DFT results

* MoRu2Ni2Al4 [P3m1, no. 156]: PET-OMat-S (machine-learned potential) formation energy from the elements -0.07 eV atom⁻¹
* Cd5HgSe2Te4 [P3m1, no. 156]: PET-MAD-S 1.6 (machine-learned potential) modulus of rigidity (Hill average) 10.69 GPa, E_Hill 29.45 GPa, C11 54.95 GPa, C12 34.36 GPa, C13 28.67 GPa, C33 69.21 GPa
* Cu2Sc2S3Se [C2, no. 5]: DFT (PBEsol) theoretical minimum direct band gap 1.276 eV
* HfWTi2O8 [C222, no. 21], (001) in-plane biaxial strain of +3%: revPBE DOS within ~0.4 eV of EF 0.446 states/eV per atom, DOS spin polarization near EF 71.26 %, max. atomic spin moment ms 0.711 Bohr magnetons
* Ba2ZrTiO6 [P4mm]: DFT (PBE) density 5.924 g/cm3, mean nearest-neighbor separation 2.156 Å, cell length a 5.802 Å, c-axis lattice parameter 4.244 Å, shortest distance between titanium and a neighbouring atom 1.800 Å
* In2ScGa2AlN6 [Cm], +1% uniaxial strain along [001], other dimensions held: DFT (PBEsol) hole effective mass mh* harmonically averaged over directions 1.152 m₀, elastic strain energy 0.969 meV per atom, uniaxial stress (+ tensile, − compressive) 2.508 GPa
* AuIn4 [Ccce], +1.5% shear strain between [001] and [010]: PW91 DOS within ~0.2 eV of EF 0.389 states/eV per atom
* ScBN2 [P-3m1, no. 164], at the lattice parameters of AlBN2: DFT-LDA (remark: doubtful) DOS within ~0.2 eV of EF 0.472 states/eV per atom
* FePtNi [P3m1, no. 156], biaxially strained by +3% in the (0001) plane, cell otherwise fixed: optB86b-vdW magnetization M 1.27 μB/atom
* SiGe [R3m, no. 160]: PET-MAD-S 1.6 (machine-learned potential) frequency of the lowest Γ-point optical mode (negative values denote imaginary frequencies) 99.33 1/cm
* SnGeSi2O8 [Pmmm, no. 47], (001) in-plane biaxial strain of +1%: DFT (PBEsol) cell length a 2.898 Å, unit-cell parameter b 6.293 Å, c-axis lattice parameter 6.281 Å, density 5.443 g/cm3, mean nearest-neighbor separation 1.846 Å, distance from silicon to the closest atom in its first coordination shell 1.760 Å
* FePd3B4 [Pm, no. 6]: PET-OMat-S (machine-learned potential) frequency of the lowest Γ-point optical mode (negative values denote imaginary frequencies) 94.04 1/cm
* Be12V [I4/mmm, no. 139]: PET-OMat-S (machine-learned potential) atomic volume 8.3 Å3/atom
* MgAl2H8 (magnesium aluminum hydride) [P-3m1, no. 164]: PET-OMat-S (machine-learned potential) (remark: doubtful: it includes the strain energy of another functional's geometry) formation energy from the elements -0.05 eV atom⁻¹ [experimental value: formation enthalpy = -80.33 kJ/mol (powder, Calvet microcalorimetry)]
* Pb2SnS2Se [Imm2, no. 44]: MACE-MPA-0 (machine-learned potential) formation energy from the elements -0.50 eV atom⁻¹
* Pd8In2Se [P4/mmm, no. 123]: DFT-LDA DOS within ~0.4 eV of EF 0.355 states/eV per atom